Simulation summary

As measured, BaCu2O2 (I41/amd) has a volume of 16.48 Å³/atom (diffraction). BaCu2O2 (space group I41/amd) was studied in r²SCAN, where its average linear thermal expansivity at T = 300 K equals 10.4 ×10⁻⁶ K⁻¹, its fully quasi-harmonic thermal expansion coefficient at 300 K equals 11.2 ×10⁻⁶ K⁻¹, its mode-averaged Grüneisen parameter ⟨γ⟩ at T = 300 K equals 1.03, its thermal pressure coefficient at 300 K equals 2.2 MPa/K, its ZPE-induced relative change in equilibrium volume equals 0.53 % of volume and its average atomic volume at 300 K equals 16.66 Å3/atom. InGaS2 (space group I4/mcm) was studied in r2SCAN + SOC (remark: The undoped crystal's own electrons and holes change the coefficient by 10 μV/K or more up to 10²⁰ per cm³ at 300 K, up to 10²⁰ at 600 K and up to 10²⁰ at 900 K, and the second set's often at heavier doping and lower temperature too. Those values, of which some even have their sign reversed, hang on the overlap, and on giving electrons and holes the same relaxation time. r2SCAN can close a real gap. HSE06 gives these bands no gap), where its thermoelectric power of the undoped crystal parallel to the a axis at 300 K equals 73 uV/K, its thermoelectric power of the undoped crystal parallel to the a axis at 600 K equals 93 uV/K, its thermoelectric power of the undoped crystal parallel to the a axis at 900 K equals 97 uV/K, its intrinsic Scc(300 K) equals -35 uV/K, its intrinsic Scc(600 K) equals -40 uV/K and its intrinsic Scc(900 K) equals -43 uV/K. CaRhF6 (space group R-3) was studied in PBEsol+U (remark: without LO-TO splitting), where its ω_max(Γ) equals 611 cm^-1. Within r2SCAN + SOC, electrons in full-Heusler Ru2VGa (remark: The undoped crystal's own electrons and holes change the coefficient by 10 μV/K or more up to 10²¹ per cm³ at 300 K, up to 10²¹ at 600 K and up to 10²¹ at 900 K, and the second set's often at heavier doping and lower temperature too. Those values, of which some even have their sign reversed, hang on the overlap, and on giving electrons and holes the same relaxation time. HSE06 gives these bands no gap) is found to have a thermoelectric power at 300 K and a carrier density of 1e+18 cm⁻³ of 1 uV/K, a thermoelectric power at 300 K and a carrier density of 1e+19 cm⁻³ of 1 uV/K, a thermoelectric power at 300 K and a carrier density of 1e+20 cm⁻³ of 0 uV/K and a thermoelectric power at 300 K and a carrier density of 1e+21 cm⁻³ of -3 uV/K. MgAl2Te4 (space group I-4) was studied in r2SCAN+rVV10 and r2SCAN (remark: signs depend on the cell's orientation), where its piezoelectric strain tensor component d14 equals 4.1 pC/N, its piezoelectric strain tensor component d15 equals -0.4 pC/N, its piezoelectric strain tensor component d31 equals -0.9 pC/N and its piezoelectric strain tensor component d36 equals 6.3 pC/N. Electrons in InGa7Sb8 (space group F-43m) was studied in r2SCAN + SOC (remark: The undoped crystal's own electrons and holes change the coefficient by 10 μV/K or more up to 10¹⁸ per cm³ at 600 K and up to 10¹⁹ at 900 K, and the second set's often at heavier doping and lower temperature too. Those values hang on the gap, and on giving electrons and holes the same relaxation time. r2SCAN usually makes a gap too narrow. HSE06 gives these bands a gap of 0.42 eV), where its maximum S²σ/τ at 300 K equals 10 ×10¹⁰ W/(m K² s), its maximum S²σ/τ at 600 K equals 31 ×10¹⁰ W/(m K² s) and its maximum S²σ/τ at 900 K equals 54 ×10¹⁰ W/(m K² s). TmP5 (space group P21/m) (at 600 K) was studied in r²SCAN, where its lattice thermal conductivity along the a axis equals 3.1 W/mK, its lattice thermal conductivity along [010] equals 4.3 W/mK and its lattice thermal conductivity along the c axis equals 3.7 W/mK. Within r²SCAN, In2GeS4 (space group Pnma) is found to have a Ge–S nearest-neighbor distance of 2.47 Å and an In–S nearest-neighbor distance of 2.47 Å. Within r²SCAN, Ag2ZnIn2S5 (space group Cm) (remark: signs depend on the cell's orientation) is found to have a piezoelectric constant e31 of -0.20 C/m², a piezoelectric constant e32 of 0.21 C/m², a piezoelectric constant e33 of -0.03 C/m² and a piezoelectric constant e35 of -0.13 C/m². Nd2TeS2 (space group P-3m1) (at 600 K) was studied in r2SCAN+rVV10, where its lattice thermal conductivity along the a axis equals 1.8 W/mK, its lattice thermal conductivity along [010] equals 1.8 W/mK and its lattice thermal conductivity along the c axis equals 2.1 W/mK. Within HSE06 + SOC, holes in Ag2Sc2TiS6 (space group P-31m) is found to have a thermoelectric power at 600 K and a carrier density of 1e+18 cm⁻³ of 614 uV/K, a thermoelectric power at 600 K and a carrier density of 1e+19 cm⁻³ of 419 uV/K, a thermoelectric power at 600 K and a carrier density of 1e+20 cm⁻³ of 247 uV/K and a thermoelectric power at 600 K and a carrier density of 1e+21 cm⁻³ of 111 uV/K. Ba4Au2AsP (space group P2/m) was studied in r2SCAN + SOC (remark: The undoped crystal's own electrons and holes change the coefficient by 10 μV/K or more up to 10¹⁹ per cm³ at 600 K and up to 10²⁰ at 900 K, and the second set's often at heavier doping and lower temperature too. Those values, of which some even have their sign reversed, hang on the gap, and on giving electrons and holes the same relaxation time. r2SCAN usually makes a gap too narrow. HSE06 gives these bands a gap of 0.93 eV), where its electrical conductivity per relaxation time σ/τ of the undoped material at 600 K equals 0.023 ×10¹⁸ per Ω m s and its electrical conductivity per relaxation time σ/τ of the undoped material at 900 K equals 0.38 ×10¹⁸ per Ω m s. Within r²SCAN, epsilon-VO(PO4) (space group Cc) (at 300 K) is found to have a phonon frequency below which 50% of the heat is carried for a grain size of 100 nm of 90 cm^-1 and a phonon frequency below which 90% of the heat is carried for a grain size of 100 nm of 356 cm^-1. Within r²SCAN, Sr3Al2Si2 (space group Immm) is found to have a dω/dP of the highest-frequency phonon of 8.9 cm-1/GPa, a Grueneisen coefficient of the highest-lying vibrational mode of 1.01, a minimum of −∂ln ωi/∂ln V over modes with ωi ≥ 50 cm-1 of 0.6 and a volumetric elastic modulus of 45 GPa. Holes in tetragonal Na3PS4 (space group P-421c) was studied in HSE06 + SOC, where its maximum S²σ/τ at 300 K equals 13 ×10¹⁰ W/(m K² s), its maximum S²σ/τ at 600 K equals 35 ×10¹⁰ W/(m K² s) and its maximum S²σ/τ at 900 K equals 48 ×10¹⁰ W/(m K² s). Within r2SCAN and r2SCAN+rVV10, In2S3 (space group Imm2) (remark: signs depend on the cell's orientation) is found to have an electronic contribution to the Pockels coefficient r51 of 3.34 pm/V, an electronic contribution to the Pockels coefficient r13 of 3.24 pm/V, an electronic contribution to the Pockels coefficient r23 of -2.52 pm/V, an electronic contribution to the Pockels coefficient r42 of -2.63 pm/V and an electronic contribution to the Pockels coefficient r33 of 1.44 pm/V.